compound  symmetry  case  theory  remark  result  lab value
BaCoIn3  #221  -  HSE  -  theoretical band gap 0.00 eV  -
ordered Ge0.6Si0.4  #44  -  PET-OMAD-S (machine-learned potential)  -  energy of formation 0.01 eV per atom  -
Zr3Ir2RhAl3  P-62m  -  HSE  -  density of states within about 0.2 eV of the Fermi level 0.419 states/eV per atom  -
ordered Ga0.2Al0.8As0.6Sb0.4  #160  -  PET-OMat-S (machine-learned potential)  -  volume 26.1 Å³ per atom  -
Na2TeCl2Br4  I4/m  -  r²SCAN  doubtful: it relaxed to a cell whose proportions differ from the given one's by over 8%  energy of formation -1.15 eV per atom  -
Mg3Hf2TiIr3Al3  #44  -  rev-vdW-DF2  -  theoretical smallest direct gap 1.172 eV  -
LaTaO4  #88  -  HSE  -  theoretical band gap 6.35 eV  -
Sn2TiTe6  P-3m1  -  r²SCAN+rVV10+SOC  -  energy of formation -0.35 eV per atom  -
Mg4SnTe5  #71  -  HSE  -  theoretical band gap 0.19 eV  -
SrGeSSe  P4/mmm  -  PET-MAD-S 1.6 (machine-learned potential)  -  bulk modulus 57 GPa  -
SrPbO2  #99  -  HSE  -  theoretical band gap 1.99 eV  -
Be4GeSn  R-3m  -  GGA-PBEsol  -  density of states within about 0.2 eV of the Fermi level 0.155 states/eV per atom; shear modulus (Hill average) 17.91 GPa; Young's modulus (Hill average) 50.23 GPa; elastic constant C11 128.7 GPa; elastic constant C12 53.24 GPa; elastic constant C13 70.28 GPa  -
Ga4NP2Sb  P-4m2  -  GGA-PBEsol  -  elastic constant C33 113.3 GPa; elastic constant C44 51.33 GPa; Poisson's ratio (Hill average) 0.306; Vickers hardness (empirical estimate) 5.793 GPa; longitudinal speed of sound in a polycrystal 5.177 km/s; transverse speed of sound in a polycrystal 2.738 km/s  -
TaNiAl  #187  -  MACE-MPA-0 (machine-learned potential)  without LO-TO splitting  top optical phonon 340 cm⁻¹  -
Sc2YN3  #71  -  r²SCAN  without LO-TO splitting  top optical phonon 556 cm⁻¹  -
ZrHf2CN2  #44  -  HSE  doubtful: it includes the strain energy of another functional's geometry  energy of formation -1.61 eV per atom  -
Cs2AuH5  #107  -  GGA-PBEsol  without LO-TO splitting  top optical phonon 2040 cm⁻¹  -
CuGaSeTe  I212121  -  GGA-PBEsol  -  volume 24.1 Å³ per atom  -
CoB  #63  -  TM  -  volume 7.6 Å³ per atom  CoB (Pnma): volume 7.86 Å³/atom (diffraction)
Y4RuZn3  #123  -  r²SCAN-L  -  energy of formation -0.39 eV per atom  -
orthorhombic ZnGeN2  -  -  r²SCAN+D3(BJ)  -  mean electronic relative permittivity 5.516; long-wavelength refractive index (mean over directions) 2.349  ZnGeN2 (Pna21): refractive index 2.34 (film, at 632.8 nm, in the basal plane, TM guided mode, assumed to be n_y)
ordered GaP0.8Sb0.2  #160  pressure: 6 GPa  HSE  -  theoretical smallest direct gap 0.728 eV  -
Ag2HgSnS4  #121  +1% [001] uniaxial strain  GGA-PBEsol  without LO-TO splitting  top optical phonon 327 cm⁻¹  -
Rb2AcYTe4  P2/m  -  GGA-PBEsol  -  hole mass (harmonic mean over directions) 0.386 m_e; shear modulus (Hill average) 15.59 GPa; Young's modulus (Hill average) 39.28 GPa; Poisson's ratio (Hill average) 0.260; longitudinal speed of sound in a polycrystal 3.013 km/s  -